Simulation summary

Task: estimate the r2SCAN+rVV10 result for Ba3P14 (space group P-1).
Answer: mean atomic volume 26.6 A^3/atom
As measured, Ba3P14 (P21/c) has a volume of 24.94 Å³/atom (diffraction).

Q: What does DFT (r2SCAN) give for 1T-MnS2 (space group P-3m1) (remark: the magnetic order is undecided)?
A: The max. atomic moment is 3.02 μ_B, the magnetisation μ0M is 0.60 T and the min(E_non-FM) − EFM is -0.1 meV per magnetic atom.
In experiments on MnS2 (pyrite, Pa-3), the ordered moment is 5 μB (for Mn).

Q: What does HSEsol give for KAu3S2 (space group P213)?
A: The calculated minimum direct band gap is 3.62 eV, the mass density is 6.00 g cm⁻³ and the energy relative to competing phases is 15 meV atom⁻¹.

Task: estimate the DFT (r2SCAN) result for Li3AlH6 (space group Pnn2).
Answer: magnetization M 0.00 Bohr magnetons per atom

Task: estimate the r2SCAN+U result for LiMn2AsO6 (space group R3).
Answer: mass density 4.76 g cm⁻³

Q: What does HSEsol give for MgAl2S4 (magnesium thioaluminate) (space group Pnma)?
A: The mean atomic volume is 18.8 A^3/atom.
In the lab, MgAl2S4 (Pnma) shows a volume of 19.10 Å³/atom (diffraction).

Q: What does r2SCAN with spin-orbit coupling give for AsTeCl (space group P-3m1)?
A: The valence-band-edge spin splitting calculated with r²SCAN is 0.000 meV, the αR (VBM, r2SCAN) is 0.00 eV Å, the conduction-band-edge spin splitting calculated with r²SCAN is 0.000 meV, the r²SCAN conduction-band-edge Rashba constant is 0.00 eV Å and the valley splitting energy at the top of the valence band with the r2SCAN meta-GGA is 0.000 meV.

Task: estimate the DFT (r2SCAN) result for OsSi2P4 (space group Cmc21).
Answer: mean atomic volume 16.4 A^3/atom

Task: estimate the DFT (r2SCAN) result for Li2HfN2 (space group P42/nmc).
Answer: mean atomic volume 11.4 A^3/atom

Q: What does DFT (r2SCAN) give for CeOF2 (space group P212121)?
A: The modulus of rigidity is 46 GPa and the E is 125 GPa.

Task: estimate the DFT (r2SCAN) result for SrAu3Zn2 (space group P6/mmm).
Answer: mass density 11.16 g cm⁻³, energy relative to competing phases 54 meV atom⁻¹, atomisation energy per atom 2.98 eV per atom and electronic density of states at the Fermi level N(EF) 0.32 per eV per atom

Q: What does DFT (r2SCAN) give for SrRu2Sb2 (space group I4/mmm)?
A: The modulus of rigidity is 47 GPa and the E is 120 GPa.

Task: estimate the G0W0 from r2SCAN (with r2SCAN's spin-orbit coupling added) result for TlLuO2 (space group R-3m).
Answer: calculated direct bandgap Eg,dir (G0W0 with SOC) 2.29 eV and calculated G0W0+SOC direct–fundamental gap difference 0.47 eV

Task: estimate the r2SCAN+U result for Cr5O8 (space group P-1).
Answer: magnetization M 0.00 Bohr magnetons per atom

Q: What does DFT (r2SCAN) give for Be4BN (space group P4/mmm)?
A: The mean atomic volume is 7.1 A^3/atom.

Q: What does DFT-LDA give for Sc3B5C (space group P-62m) (compare: elements)?
A: The LDA-calculated energy gap is 0.00 eV.

Q: What does DFT (r2SCAN) give for PbBi3O8 (space group C2)?
A: The magnetization M is 0.08 Bohr magnetons per atom.

Task: estimate the hybrid DFT (HSE06) result for Cu4SiAs3P5 (space group P1).
Answer: calculated minimum direct band gap 1.84 eV, mass density 4.80 g cm⁻³ and energy relative to competing phases 18 meV atom⁻¹

Task: estimate the r2SCAN+rVV10 result for Cs4CuHgO4 (space group C2/c).
Answer: ΔEf -1.12 eV per atom

Q: What does DFT (PBE) give for FeRhSn (space group F-43m)?
A: The ΔEf is -0.07 eV per atom.

Q: What does HSEsol give for LaCuMgS3 (space group Cmcm)?
A: The ΔEf is -1.67 eV per atom.

Task: estimate the DFT (PBE) result for La2ZrTe6 (space group P-62m).
Answer: ΔEf -1.11 eV per atom

Task: estimate the DFT (r2SCAN) result for SrPtBi (space group Pnma).
Answer: mass density 10.44 g cm⁻³, energy relative to competing phases -32 meV atom⁻¹, atomisation energy per atom 4.12 eV per atom and electronic density of states at the Fermi level N(EF) 0.50 per eV per atom

Task: estimate the hybrid DFT (HSE06) result for KBeH3 (space group Pnma).
Answer: calculated minimum direct band gap 5.42 eV